DFT results

formula & space group & functional & result & experiment \\
\hline
orthorhombic LiMgP & Pnma & r2SCANh & computed energy gap 2.36 eV & LiMgP (cubic MgAgAs type (C1b, half-Heusler), F-43m): band gap = 2.3 eV (powder, 300 K, UV-Vis diffuse reflectance) \\
tetragonal Ni$_{4}$BeB & I422 & r²SCAN & cell volume per atom 8.8 Å³/atom & - \\
high-temperature BaGeO$_{3}$ & - & HSE & computed energy gap 5.49 eV & - \\
KCu3Se2 & C2/m & DD-r2SCANH with spin-orbit coupling & computed energy gap 1.10 eV & - \\
tetragonal MgOs$_{2}$Si$_{2}$ & I4/mmm & r²SCAN & cell volume per atom 15.9 Å³/atom & - \\
Sr2SbI & R-3m & HSE & computed direct gap E$_{g}$^dir 2.05 eV & - \\
Cs2ThF6 & P-3 & HSE & cell volume per atom 23.5 Å³/atom & - \\
trigonal Ca(SH)$_{2}$ & P$\bar{3}$m1 & r2SCAN+rVV10 & cell volume per atom 19.0 Å³/atom & - \\
alpha-Ta2C & P-3m1 & r²SCAN & enthalpy of formation -0.70 eV per atom & formation enthalpy = -210 kJ/mol (298.15 K) \\
Sc3Ni2Si3 & Cmcm & GGA-PBE & cell volume per atom 15.8 Å³/atom & volume = 15.80 Å³/atom (diffraction) \\
hexagonal CsCdSb & P6$_{3}$/mmc & HSEsol & enthalpy of formation -0.46 eV per atom & - \\
U4C3As2 & C2/m & r²SCAN & ρ$_{calc}$ 11.24 g/cm^3; energy above the convex hull of competing phases 58 meV per atom; cohesive energy 6.23 eV per atom; DOS(E$_{F}$) 0.28 per eV per atom & - \\
trigonal Ti$_{8}$N & P$\bar{3}$m1 & GGA-PBE & cell volume per atom 15.8 Å³/atom & - \\
defect chalcopyrite ZnAl$_{2}$Te$_{4}$ & - & HSEsol & computed direct gap E$_{g}$^dir 2.52 eV; ρ$_{calc}$ 4.99 g/cm^3; energy above the convex hull of competing phases -27 meV per atom & density = 4.95 g/cm³ (defect chalcopyrite, structure uncertain) \\
trigonal Bi$_{2}$Ge$_{2}$Te$_{5}$ & P3m1 & vdW-DF-cx & computed offset of the lowest direct gap above the band gap E$_{g}$ in a free-standing single layer 0.15 eV; ionisation energy of a free-standing layer 4.77 eV; ΔE$_{vac}$ across an isolated layer 0.90 eV; computed band gap increase from bulk to freestanding monolayer -0.05 eV; isolated-layer net areal moment density m/A 0 μB per nm² & - \\
HfPtSi & P-62m & r²SCAN & cell volume per atom 16.1 Å³/atom & HfPtSi (Pnma): volume = 15.91 Å³/atom (diffraction) \\
rhombohedral HgPtCl$_{6}$ & R$\bar{3}$ & r2SCAN+rVV10, Reuss's bound at 300 K & r2SCAN Reuss-averaged bulk modulus at room temperature 35 GPa & - \\
NaSbSe2 & P-1 & r2SCANh & enthalpy of formation -0.73 eV per atom & - \\
rhombohedral KC$_{9}$ & R$\bar{3}$m & r2SCAN+rVV10 & ρ$_{calc}$ 1.96 g/cm^3; energy above the convex hull of competing phases 15 meV per atom; cohesive energy 7.06 eV per atom; DOS(E$_{F}$) 0.26 per eV per atom & - \\
Lu2AuS2F3 & R-3m & HSE & computed energy gap 3.62 eV & - \\
tetragonal Ca$_{2}$NpSnN & P4/mmm & r²SCAN & largest site-resolved magnetic moment 3.38 μB & - \\
tetragonal ZnMn$_{2}$GeN$_{4}$ & I$\bar{4}$2m & r²SCAN & enthalpy of formation -0.29 eV per atom & - \\
La2(CN2)NCl & Cmmm & GGA-PBE & ρ$_{calc}$ 4.72 g/cm^3; energy above the convex hull of competing phases -87 meV per atom; cohesive energy 6.17 eV per atom & - \\
monoclinic KTcO(AsO$_{4}$) & C2/c & r²SCAN & ρ$_{calc}$ 4.57 g/cm^3; cohesive energy 4.64 eV per atom & - \\